As3Ga5InSb3 (space group P1), Hg substituting for Ga (HgGa) (site 4 of 5), 1-in-20 replacement | SOGGA (remark: doubtful) | substitution energy: 0.85 eV
monoclinic AlNbO4 | r2SCAN | lattice constant a: 12.13 Å | lattice constant b: 3.764 Å | lattice constant c: 6.482 Å | density: 4.334 g/cm³ | mean distance to the nearest neighbour: 1.858 Å | β of the conventional cell: 107.8 ° [experiment: a = 12.156, b = 3.735, c = 6.489 Å (X-ray powder diffraction, on the paper's own axes)]
AuCsPRb (space group Ama2), (010)-oriented surface, 15.2 Å thick film | r2SCAN | surface energy: 0.47 J/m2
Co6FeNi2, (001) thin film, approximately 10 Å thick, indexed in the ordered unit cell, with Pt on the outermost Co sites | PBEsol+DMFT | largest lasting moment of a d shell in the paramagnet: 2.340 μB | largest instantaneous moment of a d shell: 2.667 μB
As3BiPd4 (space group Imm2) | r2SCAN | theoretical band gap: 0.00 eV
CdMg4ZnTe6 (space group Cm) | PBEsol | electron effective mass: 0.15 m_e
Ba3Ca4PbTe8 (space group I4/mmm) | PBEsol | theoretical band gap: 1.50 eV
Ti8C2N (space group C2/m) | r2SCAN | density of states within about 0.4 eV of the Fermi level: 0.793 states/eV per atom
BGa4NP4 (space group Cm), (010)-oriented surface, 3.6 Å thick film | MACE-MPA-0 (machine-learned potential) | surface energy: 0.46 J/m2
WRu12 (space group Im-3), (001) surface, 3.6 Å film | r2SCAN | theoretical band gap: 0.00 eV
Au2MgSc3 (space group Pmc21), Sn substituting for Mg (SnMg), 1-in-4 replacement | LDA | density of states within about 0.4 eV of the Fermi level: 0.734 states/eV per atom
ordered Ta0.5Nb0.5C (space group P31m), neutral vacant Ta site (VTa) (3-fold site), 36-atom cell, μ_i = μ_i(pure element) | r2SCAN+SOC (remark: doubtful: it includes the strain energy of another functional's geometry) | formation energy: 2.68 eV
scheelite-type BaWO4 (space group I41/a), Cu substituting for W, 1 in 4 | r2SCAN (remark: doubtful) | substitution energy: 13.10 eV
Ca3Ga4Si2 (space group C2/m), (110) surface, 7.8 Å film | r2SCAN | work function: 4.06 eV
Br6CaInPbTl (space group R3) | HSE06 | formation energy: -1.34 eV/atom
Ru4Rh3 (space group P63/m), (0001) surface, 4.3 Å film | HSE12 | work function: 5.18 eV